| Formula | Space group | Functional | Remark | net magnetic moment μ [μ_B/atom] | experiment |
|---|---|---|---|---|---|
| MnNb2O7 | C2/c, No. 15 | r2SCAN | - | 0.00 | - |
| TlLuSe2 | R-3m | r²SCAN+rVV10 | - | 0.00 | - |
| Rb3TlF6 | I4/mmm | r2SCAN | - | 0.00 | - |
| NaTiCl4 | P21/c, No. 14 | r²SCAN+U | the magnetic order is undecided | 0.17 | - |
| U3P3S | R3c | r2SCAN | - | 1.00 | - |
| LaInBr4 | Pmc21 | optB86b-vdW | - | 0.00 | - |
| AuGaI4 | I-4, No. 82 | HSE06 | - | 0.00 | - |
| Y3Ag3Ga8 | Immm, No. 71 | r2SCAN | - | 0.00 | - |
| K2BeCl4 | Fd-3m, No. 227 | r²SCAN+rVV10 | - | 0.00 | - |
| K3Cu3P2 | R-3m, No. 166 | HSEsol | - | 0.00 | - |
| Rh6IrB3 | P63mc, No. 186 | r2SCAN | - | 0.00 | - |
| HfFe2Si2 | Pbcm, No. 57 | r2SCAN | - | 0.00 | - |
| MnVOF5 | P1, No. 1 | r²SCAN+U | - | 0.62 | - |
| Ag2FeO2 | P-3m1, No. 164 | r2SCAN | - | 0.00 | - |
| Mg5Cd4Bi6 | C2/m | r2SCAN | - | 0.00 | - |
| Lu2BiS3Cl3 | Pmmn, No. 59 | r²SCAN+D4 | - | 0.00 | - |
| LiLa3NI3 | P-31m, No. 162 | r²SCAN+rVV10 | - | 0.00 | - |
| CaMn4Fe3O12 | Im-3, No. 204 | r2SCAN | - | 0.00 | - |
| vuorelainenite (MnV2O4) | - | r²SCAN+U | - | 0.14 | saturation moment per atom = 0.293 μB (spinel) |
| CaCu3Ir4O12 | Im-3, No. 204 | r2SCAN | the magnetic order is undecided | 0.05 | - |
| NaBaF3 | Pm-3m | PBE | - | 0.00 | - |
| MgCo3B2 | P6/mmm, No. 191 | r2SCAN | - | 0.00 | - |
| ZrTa4W3C8 | R-3m, No. 166 | r2SCAN | - | 0.00 | - |
| SrIn2As2 | P63/mmc, No. 194 | r²SCAN+rVV10 | - | 0.00 | - |
| Ca4La3As3 | P63mc, No. 186 | PBE | - | 0.00 | - |
| Li2Mn5Ga3Al2 | P4/mmm, No. 123 | r2SCAN | - | 0.00 | - |
| TcAlSi | Fdd2, No. 43 | r2SCAN | - | 0.00 | - |
| CsRhCl3 | Pm-3m | r²SCAN+rVV10 | - | 0.00 | - |
| cubic BaFeO3 | - | r²SCAN+U+rVV10 | - | 0.80 | saturation moment per atom = 0.7 μB (cubic perovskite, powder, in a saturating field, magnetisation) |
| B2 MnHg | - | PBE | - | 0.00 | - |
| TlSO3F | P21/m | rev-vdW-DF2 | - | 0.00 | - |
| MnPd2F7 | P21 | r²SCAN+U | - | 0.00 | - |